{"formula": "BeCdSi2P4", "sg": "I-4", "xc": "r2SCANh", "V/N [Å3/atom]": 18.8}
{"formula": "Ce4MgN5", "sg": "I4/mmm", "xc": "r2SCAN meta-GGA", "V/N [Å3/atom]": 15.3}
{"formula": "LaAgOTe", "sg": "P4/nmm", "xc": "r2SCAN meta-GGA", "V/N [Å3/atom]": 22.4}
{"formula": "In2SnSe", "sg": "I-42d", "xc": "r2SCAN meta-GGA", "V/N [Å3/atom]": 33.1}
{"formula": "ZnInAsSe", "sg": "R3m", "xc": "HSE06 hybrid DFT", "V/N [Å3/atom]": 26.1}
{"formula": "BaZn2O3", "sg": "Cmc2_1", "xc": "r2SCAN meta-GGA", "V/N [Å3/atom]": 14.9}
{"formula": "Ba2Ru3O8", "sg": "C2/m", "xc": "r2SCAN meta-GGA", "V/N [Å3/atom]": 15.0}
{"formula": "SnP3", "sg": "R-3m", "xc": "DFT (PBEsol)", "V/N [Å3/atom]": 20.2, "expt.": "volume = 20.65 Å³/atom (diffraction)"}
{"formula": "V9O22", "sg": "P-1", "xc": "r2SCAN+U", "V/N [Å3/atom]": 12.3}
{"formula": "V5Ge3", "sg": "P6_3/mcm", "xc": "r2SCAN+rVV10", "V/N [Å3/atom]": 14.2, "expt.": "volume = 14.23 Å³/atom (diffraction)"}
{"formula": "PrGeSi", "sg": "Imma", "xc": "r2SCAN meta-GGA", "V/N [Å3/atom]": 22.3}
{"formula": "Sr4ZnIr3O12", "sg": "P-1", "xc": "r2SCAN meta-GGA", "V/N [Å3/atom]": 12.3}
{"formula": "CaLuHg6", "sg": "P-6m2", "xc": "r2SCAN meta-GGA", "V/N [Å3/atom]": 23.4}
{"formula": "Th2Se3", "sg": "R-3m", "xc": "r2SCAN+rVV10", "V/N [Å3/atom]": 30.0}
{"formula": "ZnRuO4", "sg": "P2/c", "xc": "r2SCAN meta-GGA", "V/N [Å3/atom]": 10.6}
{"formula": "Al2SiTe", "sg": "I-42d", "xc": "r2SCANh", "V/N [Å3/atom]": 26.3}
{"formula": "Sc4GaS3", "sg": "R-3m", "xc": "r2SCAN meta-GGA", "V/N [Å3/atom]": 18.5}
{"formula": "GaAlSb2", "sg": "I-42d", "xc": "r2SCAN meta-GGA", "V/N [Å3/atom]": 29.1}
{"formula": "SrFeN2", "sg": "P-1", "xc": "r2SCAN meta-GGA", "V/N [Å3/atom]": 14.4}
{"formula": "CuIn3P2S2", "sg": "P-4m2", "xc": "HSE06 hybrid DFT", "V/N [Å3/atom]": 23.6}
{"formula": "Y3Ni4Ga4", "sg": "Immm", "xc": "r2SCAN meta-GGA", "V/N [Å3/atom]": 17.0}
{"formula": "CaMn2Bi2", "sg": "P-3m1", "xc": "r2SCAN meta-GGA", "V/N [Å3/atom]": 28.2}
{"formula": "Fe5B3", "sg": "I4/mcm", "xc": "r2SCAN meta-GGA", "V/N [Å3/atom]": 9.0}
{"formula": "Pm2Se5", "sg": "Cmcm", "xc": "r2SCAN+rVV10", "V/N [Å3/atom]": 24.1}